DFT results

Cu2CdSnO4 (space group No. 164) by HSE06 → largest local spin magnetic moment μ_spin 0.215 Bohr magnetons
TiCr2Ge6 (space group No. 21), (001) biaxial strain, ε = -4.5% by BLYP → largest local spin magnetic moment μ_spin 1.186 Bohr magnetons, total energy per atom referenced to zero strain 34.60 meV per atom, average in-plane stress (σxx + σyy)/2 (tensile > 0) -9.070 GPa
La2TiBiO6 (space group R3), at 4 GPa by r2SCAN → largest local spin magnetic moment μ_spin 0.102 Bohr magnetons
CaRuO2Se (space group P4/mmm), at 15 GPa by HSE06 (remark: doubtful) → largest local spin magnetic moment μ_spin 0.866 Bohr magnetons
K2Co2ZrO6 (space group No. 12) by r2SCAN → largest local spin magnetic moment μ_spin 2.850 Bohr magnetons
LaFeAl2O6 (space group No. 155), lattice fixed to that of LaLuAl2O6 by PBE → largest local spin magnetic moment μ_spin 3.926 Bohr magnetons
CaRuO2S (space group No. 123), lattice fixed to that of SrRuO2S by PBE (remark: doubtful) → largest local spin magnetic moment μ_spin 0.391 Bohr magnetons
GdOBr (space group No. 129) by LDA → largest local spin magnetic moment μ_spin 6.875 Bohr magnetons
BiCoO3 (space group No. 62) by PBE+U → largest local spin magnetic moment μ_spin 2.950 Bohr magnetons [experiment: BiCoO3 (tetragonal, P4mm): ordered moment = 2.93 μB (for Co, 300 K)]
Mg3MnTe4 (space group No. 115), (001) biaxial strain, ε = +2.25% by LDA → largest local spin magnetic moment μ_spin 4.299 Bohr magnetons
MnO2 (space group No. 102) by PBE0 → largest local spin magnetic moment μ_spin 2.533 Bohr magnetons [experiment: MnO2 (P42/mnm): ordered moment = 2.34 μB (for Mn)]
InNiZrF7 (space group No. 63) by r2SCAN → largest local spin magnetic moment μ_spin 1.790 Bohr magnetons